DFT results

Task: estimate the r2SCAN meta-GGA result for Cs2MgCl4 (I4/mmm) (remark: without LO-TO splitting).
Answer: highest zone-center phonon 269 cm⁻¹

Q: What does DFT-LDA give for NiFeMn₂ (Pmm2, no. 25) (at 2 GPa)?
A: The volume is 9.8 Å³ per atom.

Task: estimate the DFT (PBEsol) result for OsMnSi₄ (P4/mmm, no. 123).
Answer: lowest optical phonon at the zone centre (negative if imaginary) 84.07 cm⁻¹

Q: What does rSCAN give for InVO₄ (indium orthovanadate) (F4̄3m, no. 216)?
A: The volume is 26.4 Å³ per atom.
As measured, InVO4 (Cmcm) has a volume of 13.53 Å³/atom (diffraction).

Q: What does OFR2 give for NiSiGe (Pmn21)?
A: The density of states within about 0.2 eV of the Fermi level is 0.349 states/eV per atom.

Q: What does BLYP give for ilmenite-type sodium metaniobate (R3̄, no. 148) (biaxial ε_∥ = +2%, (0001) plane)?
A: The theoretical band gap is 4.01 eV.
In the lab, unstrained NaNbO3 (perovskite, Pbcm) shows a band gap of 3.3 eV.

Task: estimate the PBE0 result for In5Ga2As7 (R3m).
Answer: theoretical smallest direct gap 0.954 eV

Q: What does r2SCAN+D4 give for ordered In₀.₂₅Ga₀.₇₅As (Pmm2, no. 25) (biaxial ε_∥ = +1%, (010) plane)?
A: The energy relative to the unstrained cell is 2.193 meV/atom and the mean in-plane stress, positive in tension is 1.457 GPa.

Task: estimate the HSE06 hybrid DFT result for BaLiN (P4₂/mmc, no. 131) (remark: doubtful: it includes the strain energy of another functional's geometry).
Answer: formation energy -0.39 eV per atom

Task: estimate the r2SCAN+rVV10 result for SnMnCd (P4/nmm, no. 129) (remark: not the ground state).
Answer: volume 21.2 Å³ per atom

Task: estimate the AM05 result for PdAl2 (P-62m).
Answer: density of states within about 0.2 eV of the Fermi level 0.334 states/eV per atom

Q: What does r2SCAN meta-GGA give for Nb₃C₂P (P6₃/mmc, no. 194)?
A: The density is 7.241 g/cm³, the mean distance to the nearest neighbour is 2.287 Å, the lattice constant a is 3.225 Å, the lattice constant c is 17.00 Å and the mean distance from the Nb site to its first shell of neighbours is 2.244 Å.

Q: What does DFT (PBEsol) give for ScAcSeO₆ (P312, no. 149)?
A: The lowest optical phonon at the zone centre (negative if imaginary) is 76.81 cm⁻¹, the mean electronic relative permittivity is 4.162, the long-wavelength refractive index (mean over directions) is 2.040 and the birefringence (extraordinary less ordinary index) is -0.122.

Q: What does SevenNet-l3i5 (machine-learned potential) give for Ba2Ga2O5 (C2/m)?
A: The formation energy is -2.20 eV per atom.

Q: What does HSE06 hybrid DFT give for Fe₂SrSiP (I4mm, no. 107) (at the lattice parameters of CaFe₂SiP)?
A: The density of states within about 0.2 eV of the Fermi level is 0.327 states/eV per atom.

Task: estimate the PET-OMat-S (machine-learned potential) result for Ni₂ScCaAs₂ (P3̄m1, no. 164).
Answer: bulk modulus 72 GPa

Q: What does r2SCAN meta-GGA give for ZrLiRb₂OF₅ (I4mm, no. 107) (remark: doubtful)?
A: The hole mass (harmonic mean over directions) is 2.795 m_e.

Q: What does PET-MAD-S 1.6 (machine-learned potential) give for W₃ZrGe₂ (I4mm, no. 107) (remark: doubtful: it relaxed to a cell whose proportions differ from the given one's by over 8%; without LO-TO splitting)?
A: The highest zone-center phonon is 284 cm⁻¹.

Task: estimate the DFT (PBEsol) result for γ-In2S3 (P-3m1) (on the lattice of Y2S3) (remark: doubtful).
Answer: density of states within about 0.2 eV of the Fermi level 0.355 states/eV per atom

Task: estimate the r2SCAN meta-GGA result for La₂RbCsO₄ (P6̄m2, no. 187) (biaxial ε_∥ = +1.5%, (0001) plane).
Answer: static dielectric constant 21.1

Task: estimate the N12 result for AuSr₂ (Fm3̄m, no. 225) (remark: without LO-TO splitting).
Answer: highest zone-center phonon 116 cm⁻¹

Q: What does DFT (PBEsol) give for HfAuIn (F-43m)?
A: The hole mass (harmonic mean over directions) is 0.534 m_e.

Q: What does r2SCAN meta-GGA give for Bi₂RbNaS₄ (C2, no. 5)?
A: The volume is 29.5 Å³ per atom.

Task: estimate the r2SCAN meta-GGA result for In4NP2As (P-4m2).
Answer: formation energy -0.19 eV per atom